| formula | space group | case | experiment | theory | remark | result |
|---|---|---|---|---|---|---|
| GeSiCSn(11-20) | R3m | 9.4 Å thick | - | WC | - | density of electronic states g(E) within roughly 0.2 eV on either side of the Fermi level 0.330 states/eV per atom |
| SnO<sub>2</sub> | P6<sub>3</sub>mc | two-dimensional crystal, 2 monolayers | SnO2 (P42/mnm): ionisation energy 7.9 eV | rev-vdW-DF2 | doubtful | valence band maximum below the vacuum level 8.52 eV |
| BaPbTi<sub>2</sub>O<sub>6</sub> | R3m | - | - | DFT (PBEsol) | doubtful: the cell and its end members may not have kept one structure | BaTiO<sub>3</sub>–PbTiO<sub>3</sub> mixing energy (R3m endmembers as reference) 0.837 meV/atom |
| LaPtIn | P-62m | - | band gap 0 eV (a metal, no gap) | DFT (PBEsol) | - | theoretical E<sub>g</sub> 0.00 eV |
| bcc Fe | Im-3m | (111) surface, 11.3 Å film | - | revPBE | - | density of electronic states g(E) within roughly 0.2 eV on either side of the Fermi level 1.137 states/eV per atom; spin polarisation near the Fermi level 22.46 %; maximum atom-resolved spin moment 2.745 μ_B |
| alpha-cristobalite SiO<sub>2</sub>(001) | - | 8.8 Å thick | SiO2 (amorphous): electron affinity 0.9 eV (298 K) | DFT (PBE) | - | electron affinity χ 4.46 eV |
| WMoS2Te2 | Cm | - | - | r²SCAN+D3(BJ) | - | m<sub>h</sub>* (harmonic average over directions) 1.338 m₀ |
| Pb<sub>3</sub>S<sub>2</sub>Se | Immm | - | - | DFT (PBEsol) | without LO-TO splitting | top zone-centre optical mode 203 cm^-1 |
| BiSb<sub>3</sub>Se<sub>2</sub>Te<sub>4</sub>(010) | Cm | 4.2 Å thick | - | PBE+D3(BJ) | - | specific surface energy 0.41 J/m2 |
| In2GaAs3 | I-4m2 | (100) surface, 4.2 Å film | - | optB88-vdW | - | theoretical E<sub>g</sub> 1.24 eV |
| ordered Sn<sub>0.25</sub>Si<sub>0.75</sub> | P-3m1 | B atom occupying a Si lattice site (next to 4 Si), 1 out of 24 | - | WC | doubtful: it includes the strain energy of another functional's geometry | substitutional energy 0.77 eV |
| ZrSiO<sub>4</sub>(100) | I-4m2 | 3.8 Å thick | - | DFT (PBE) | - | electron affinity χ 3.61 eV |
| Ru<sub>2</sub>Al<sub>3</sub> | - | (001)-cut slab, approx. thickness 14 Å, Ti instead of the outermost Al | - | DFT (PBE) | - | total magnetic moment per atom 0.06 μB/atom |
| MgCdSn<sub>2</sub>O<sub>6</sub> | R3 | neutral Mg vacancy defect, simulation box of 40 atoms | - | PBE+D3 | - | theoretical widest gap in the density of states around E<sub>F</sub> 1.799 eV; theoretical occupied-unoccupied gap 0.000 eV |
| MoSe<sub>2</sub> | - | two-dimensional crystal | - | HSE06@PBE | - | valence band maximum below the vacuum level 5.42 eV |
| LaPt<sub>2</sub>Si<sub>2</sub> | P4/nmm | - | - | DFT (r2SCAN) | - | mean atomic volume 18.3 A^3/atom |
| ScAlN2 | P4/mmm | neutral N vacancy (next to 4 Al and 2 Sc), 64-atom cell, from the pure elements | - | DFT (PBEsol) | - | E<sub>form</sub> 3.43 eV |
| In2GaB3N3P3 | P31m | - | - | DFT (PBE) | - | Hill shear modulus 84.75 GPa; Hill-averaged Young's modulus 209.9 GPa; highest zone-center phonon frequency of the computed cell 868.1 cm^-1; InBNP–GaBNP mixing energy (P3m1 endmembers as reference) -1.841 meV/atom |
| CuAlTe<sub>2</sub> | R-3m | neutral Al antisite on the Te site, supercell size: 28 atoms, reference: pure elements | - | DFT (PBEsol) | - | E<sub>form</sub> 1.41 eV |
| WSSe | - | neutral Se antisite on the S site in a sheet, simulation box of 36 atoms | - | DFT (PBE) | - | height difference Δz between the highest and lowest atoms 3.451 Å; average outward displacement of the defect's nearest neighbors 0.008 Å; largest displacement of a host atom 0.049 Å |
| Ge<sub>3</sub>SnSi<sub>2</sub>N<sub>8</sub> | Pm | - | - | HSEsol | - | theoretical E<sub>g</sub> 3.62 eV |
| Al4P3As | Amm2 | Sn substituting for P (site 2 of 2), 1 in 18 | - | DFT (r2SCAN) | - | total spin moment per cell 1 μ_B; maximum atom-resolved spin moment 0.119 μ_B |
| CuZr<sub>2</sub> | I4/mmm | - | a = 3.227, c = 11.206 Å (C11b) | DFT (PBEsol) | - | cell parameter a 3.185 Å; c lattice constant 11.04 Å; mass per unit volume 7.292 g cm⁻³; mean nearest-neighbour distance 2.820 Å; minimum interatomic distance 2.820 Å |
| Si<sub>2</sub>GeN<sub>4</sub> | P2<sub>1</sub>/m | - | - | PET-MAD-S 1.6+D3(BJ) (machine-learned potential) | - | mean atomic volume 10.9 A^3/atom |
| Be<sub>2</sub>LaScO<sub>5</sub> | Cc | - | - | SevenNet-l3i5 (machine-learned potential) | - | incompressibility 93 GPa |
| MgPb4SnSe2S4 | Pm | - | - | PET-OMAD-S (machine-learned potential) | - | mean atomic volume 24.9 A^3/atom |
| NbMoAs<sub>4</sub>(100) | C2/m | 8.4 Å thick | - | r²SCAN+rVV10 | - | work function 4.92 eV |
| MoN | P31c | - | - | DFT (r2SCAN) | - | density of electronic states g(E) within roughly 0.4 eV on either side of the Fermi level 0.357 states/eV per atom |
| beta-RuP<sub>4</sub> | P-1 | neutral Ru vacancy defect (site 1 of 2), simulation box of 30 atoms | - | DFT (PBE) | - | average outward displacement of the defect's nearest neighbors 0.012 Å; largest displacement of a host atom 0.139 Å |
| InAl<sub>2</sub>P<sub>2</sub>As(100) | Imm2 | 8.0 Å thick | - | r²SCAN+D3(BJ) | doubtful: it includes the strain energy of another functional's geometry | specific surface energy 0.97 J/m2 |
| BiSbSeTe<sub>2</sub> | R3m | - | - | PET-OMAD-S+D3(BJ) (machine-learned potential) | - | incompressibility 46 GPa |
| 6H-ZnS | - | neutral Zn vacancy defect (site 3 of 3), 36-atom host supercell, Zn-rich regime | - | DFT (LDA) | doubtful: it includes the strain energy of another functional's geometry | E<sub>form</sub> 4.25 eV |